We ran r2SCAN meta-GGA on cubic potassium hexafluoroantimonate and found that its volume per atom is 16.4 Å3/atom. We ran r2SCAN meta-GGA on Nb2V2C3 (space group No. 166) and found that its volume per atom is 11.2 Å3/atom. When KOsO2F2 (space group No. 20) is calculated with r²SCAN+rVV10, the volume per atom is 12.8 Å3/atom. When NaCl-type thallium iodide is calculated with HSEsol, the volume per atom is 41.7 Å3/atom. Measurements on TlI (Pm-3m) find a volume of 36.99 Å³/atom (diffraction). We ran r²SCAN+U on LiCoO2 (space group I41/amd) (no spin) and found that its volume per atom is 7.8 Å3/atom. As measured, LiCoO2 (R-3m) has a volume of 8.06 Å³/atom (diffraction). We ran r²SCAN+U on Li4Fe3MoO8 (space group No. 166) and found that its volume per atom is 9.4 Å3/atom. We ran r2SCAN meta-GGA on ScZr2ReCu2 (space group No. 164) and found that its volume per atom is 17.4 Å3/atom. We ran r²SCAN+rVV10 on SrBiCuOSe2 (space group No. 11) and found that its volume per atom is 21.4 Å3/atom. When Co2FeAl (space group Fm-3m) is calculated with r2SCAN meta-GGA, the volume per atom is 11.3 Å3/atom. When manganese aluminate spinel (space group No. 227) is calculated with DFT (PBE), the volume per atom is 10.1 Å3/atom. We ran r2SCAN meta-GGA on Li12Mg17 (space group No. 217) and found that its volume per atom is 20.7 Å3/atom. When AgAlSi2P4 (space group I-42m) is calculated with r²SCAN+rVV10, the volume per atom is 19.4 Å3/atom. When CdCoS2 (space group No. 156) is calculated with r2SCAN meta-GGA, the volume per atom is 21.7 Å3/atom. We ran r²SCAN+U on VTeCl6 (space group No. 162) and found that its volume per atom is 29.3 Å3/atom. When Si2H6S (space group No. 102) is calculated with r²SCAN+D4, the volume per atom is 15.5 Å3/atom. In experiments on Si2H6S (Pbcn), the volume is 14.48 Å³/atom (diffraction). We ran HSEsol on Ra2SbBr (space group Fm-3m) and found that its volume per atom is 37.5 Å3/atom.